With r2SCAN+rVV10, we obtain for PbSc₂S₄ (Pnma) (temperature: 300) a lattice thermal conductivity κL in the c direction at 300 K from the phonon BTE with the r2SCAN functional of 0.67 W/(m K).

With DFT (r2SCAN), we obtain for CsTaWN₄ (P6₃) a mass per unit volume of 6.10 g/cm³, a signed distance to the hull of all other phases (positive above) of -9 meV/atom and a cohesive energy of the solid of 5.99 eV atom⁻¹.

Calculations on La₂H₅ (P4/mmm) with r2SCAN+rVV10 yield a mass per unit volume of 5.35 g/cm³, a signed distance to the hull of all other phases (positive above) of 6 meV/atom, a cohesive energy of the solid of 3.61 eV atom⁻¹ and an electronic density of states at the Fermi level N(EF) of 0.19 per eV per atom.

Calculations on CaSnP₂Se₆ (P1̄) with PBEsol, on the structure from r2SCAN, of the electrons alone, at long wavelengths yield a n (PBEsol) of 3.040 and an optical birefringence from the PBEsol functional of 0.132.

With DFT (r2SCAN), we obtain for SrIr₂As₂ (P3₂21) a net magnetization of 0.00 μ_B/atom.

With DFT (r2SCAN), we obtain for LiMnS₂ (Pnnm) a volume per atom of 16.3 Å^3/atom.

Calculations on TlCuSnSe₃ (C2/m) (temperature: 300) with Boltzmann equation in PET-MAD, on a structure that the potential relaxed and DFT didn't yield a MLIP-BTE ⟨κ_lat⟩ at 300 K of 0.61 W/(m K), a lattice thermal conductivity along the most conductive direction at 300 K from the Boltzmann transport equation with a machine-learned potential of 0.78 W/(m K), a lattice thermal conductivity along the least conductive direction at 300 K (BTE, machine-learned potential) of 0.29 W/(m K), a max-to-min anisotropy ratio of the phonon thermal conductivity at 300 K from BTE calculations with a machine-learned force field of 2.71, a κL,avg (300 K, isotopically pure, BTE, MLIP) of 0.61 W/(m K) and an average fractional linewidth Γ/ω at T = 300 K from the phonon BTE with an ML potential of 4.0 %.

With DFT (r2SCAN), we obtain for Cu2SnS3 (Cc) a mass per unit volume of 4.74 g/cm³, a signed distance to the hull of all other phases (positive above) of 19 meV/atom and a cohesive energy of the solid of 3.74 eV atom⁻¹. In the lab, it shows a density of 4.708 g/cm³ (monoclinic, X-ray density).

Calculations on Ga2Al5Ge3Sb6 (Imm2) with DFT (r2SCAN) yield a net magnetization of 0.00 μ_B/atom.

Calculations on NaMgSb (P4/nmm) with a calculation of effective masses (r2SCAN on HSE06's structure, without spin-orbit coupling) yield a mh* along the lightest direction of 0.36 mₑ, a mh* along the heaviest direction of 1.80 mₑ, a splitting between the top two valence bands at the VBM of 0.36 eV, a minimum interband spacing to the next-higher band over near-edge electron states of 0.00 eV, a minimum VB1–VB2 splitting over states near the VBM of 0.00 eV and an average effective mass of the heavier carrier (r2SCAN) of 0.49 mₑ.

Calculations on BPS₄ (I222) with HSE06+D3 yield a volume per atom of 20.9 Å^3/atom. Experiment gives it a volume of 22.15 Å³/atom (diffraction).

Calculations on Pb₂TiSnO₆ (I4mm) with DFT (r2SCAN) yield an effective mass of electrons of 0.71 mₑ.

Calculations on PrPd₅Al₂ (I4/mmm) with DFT (r2SCAN) yield a formation energy per atom of -0.90 eV atom⁻¹.

With DFT (r2SCAN), we obtain for Ba₂ZnMoO₆ (Fm3̄m) an effective mass of electrons of 1.59 mₑ.

With DFT (PBEsol), we obtain for Na₂Ca₂N (R3̄m) an electron-phonon resistivity at 300 K of 7.7 micro-ohm cm.

Calculations on BiBO₃ (Cc) with DFT (r2SCAN) yield a mass per unit volume of 6.92 g/cm³, a signed distance to the hull of all other phases (positive above) of 4 meV/atom and a cohesive energy of the solid of 5.38 eV atom⁻¹.